Simulation summary

According to r²SCAN, Pb3ZnSe3Te (R3m) has an average volume per atom of 28.9 Å^3/atom.
At the PET-MAD-S 1.6+D3(BJ) (machine-learned potential) level, InAlTe3 (C2/m) shows an average volume per atom of 32.8 Å^3/atom.
According to AM05, Hf3ZrIr4As4 (P-43m) has an average volume per atom of 18.6 Å^3/atom.
At the SevenNet-l3i5+D3(BJ) (machine-learned potential) level, ScAl2CNO (R-3m) shows an average volume per atom of 11.0 Å^3/atom.
At the PET-OMAD-S (machine-learned potential) level, AgCu2AsTe4 (I-42m) ((001) plane strained biaxially by -0.8%) shows an average volume per atom of 27.4 Å^3/atom.
At the r2SCAN+rVV10 level, KRbLaYTe2S2 (P2/m) shows an average volume per atom of 33.4 Å^3/atom.
According to PBEsol, WRu2Ir (P4/mmm) has an average volume per atom of 14.0 Å^3/atom.
According to PET-OMat-S (machine-learned potential), α-cristobalite silicon dioxide (P4_12_12) ((100) plane strained biaxially by -1%) has an average volume per atom of 15.0 Å^3/atom. When unstrained SiO2 (P41212) is measured, the volume is 14.35 Å³/atom (diffraction).
At the PBEsol level, Zn4AsPN6 (Cm) ((010) plane strained biaxially by +1%) shows an average volume per atom of 11.0 Å^3/atom.
According to HSE06, Gd3NiAg2 (P4/mmm) has an average volume per atom of 23.2 Å^3/atom.
According to r2SCAN+rVV10, TlScF6 (R-3) has an average volume per atom of 14.3 Å^3/atom.
According to r2SCAN-L, In2AlN3 (P-3m1) (under 9 GPa pressure) has an average volume per atom of 10.8 Å^3/atom.